Computed values

SrIr$_2$In$_3$ (P6/mmm), NM calculation
functional: r2SCAN
average volume per atom: 22 A^3/atom

Sr2GaOsO6 (R-3m)
functional: r2SCAN+rVV10
average volume per atom: 12 A^3/atom

Li$_4$MnO$_3$ (I-4m2)
functional: r2SCAN
average volume per atom: 9 A^3/atom

Tl$_3$ScF$_6$ (C2/m), NM calculation
functional: r2SCAN
average volume per atom: 18 A^3/atom

FeTiMoSe$_4$ (Cm)
functional: r2SCAN
average volume per atom: 20 A^3/atom

TiNBr (Pca2$_1$)
functional: r2SCAN+rVV10
average volume per atom: 23 A^3/atom
measured: TiNBr (Pmmn): volume = 18.26 Å³/atom (diffraction)

Os$_4$Al$_{13}$ (C2/m)
functional: r2SCAN
average volume per atom: 15 A^3/atom

Ag3F8 (P-1)
functional: HSE06
average volume per atom: 17 A^3/atom
measured: Ag3F8 (P21/c): volume = 13.71 Å³/atom (diffraction)

NaBaBiF6 (P3)
functional: HSE06
average volume per atom: 16 A^3/atom

Tl$_4$PbO$_3$ (R3m)
functional: r2SCAN
average volume per atom: 23 A^3/atom

cubic LiTiS$_2$
functional: PBE
average volume per atom: 16 A^3/atom
measured: LiTiS2 (P-3m1): volume = 16.03 Å³/atom (diffraction)

UZrN2 (R-3m)
functional: PBE
average volume per atom: 13 A^3/atom